1. Th3P4-type La3Te4: LAK cell parameter a 9.898 Å; vs experimental value: a = 9.621 Å (Th3P4 type)
2. Al2ZnO4 spinel in No. 227: PBE cell parameter a 8.172 Å; vs experimental value: a = 8.085 Å (gahnite, spinel, 299 K, X-ray diffraction)
3. Sn2P2Se6 in P21/c: revPBE+D3 cell parameter a 6.726 Å, b lattice parameter 7.522 Å, c lattice constant 11.455 Å, β 124.41 deg; vs experimental value: a = 6.808, b = 7.682, c = 11.667 Å (single crystal, 293 K, single-crystal X-ray diffraction, on the paper's own axes)
4. ZnAs2 in No. 14: r2SCAN cell parameter a 9.274 Å, b lattice parameter 7.690 Å, c lattice constant 8.015 Å, β 102.48 deg; vs experimental value: a = 9.287, b = 7.691, c = 8.01 Å (X-ray diffraction, on the paper's own axes)
5. GdAl2 in Fd-3m: LAK cell parameter a 7.934 Å; vs experimental value: a = 7.9 Å (powder)
6. β-MnS: PBE cell parameter a 5.476 Å; vs experimental value: a = 5.61 Å (zincblende, red form)
7. terbium iron garnet (Fe5Tb3O12): BLYP cell parameter a 12.585 Å; vs experimental value: a = 12.435 Å (diffraction)
8. CuRb2Cl4 in No. 64: r2SCAN+D3 cell parameter a 15.583 Å, b lattice parameter 7.055 Å, c lattice constant 7.055 Å; vs experimental value: a = 15.534, b = 7.197, c = 7.187 Å (diffraction, on the paper's own axes)
9. Heusler Rh2CuSn in Fm-3m: PBE0 cell parameter a 6.143 Å; vs experimental value: a = 6.146 Å (L21 Heusler, powder, 298 K)
10. antifluorite PbMg2: r2SCAN cell parameter a 6.813 Å; vs experimental value: a = 6.85 Å (antifluorite)
11. α-Ta5Si3 in I4/mcm: r2SCAN+rVV10 cell parameter a 6.515 Å, c lattice constant 11.828 Å; vs experimental value: a = 9.88, c = 5.06 Å (β, W5Si3 type)
12. CsBi4Te6 in C2/m: MS2 cell parameter a 51.671 Å, b lattice parameter 4.380 Å, c lattice constant 14.489 Å, β 101.09 deg; vs experimental value: a = 51.92, b = 4.402, c = 14.512 Å (single crystal, 293 K, single-crystal X-ray diffraction, on the paper's own axes)
13. orthorhombic ZnAs: rev-vdW-DF2 cell parameter a 5.723 Å, b lattice parameter 7.271 Å, c lattice constant 7.575 Å; vs experimental value: a = 5.661, b = 7.277, c = 7.56 Å (100 K, diffraction, on the paper's own axes)
14. B2 TlBr: OFR2 cell parameter a 3.928 Å; vs experimental value: a = 3.97 Å (CsCl type, 298 K)
15. antifluorite Na2Se: PBE cell parameter a 6.848 Å; vs experimental value: a = 6.823 Å (antifluorite)
16. δ-MoN in P63mc: vdW-DF2 cell parameter a 5.909 Å, c lattice constant 5.763 Å; vs experimental value: a = 5.725, c = 5.608 Å (hexagonal, N superlattice)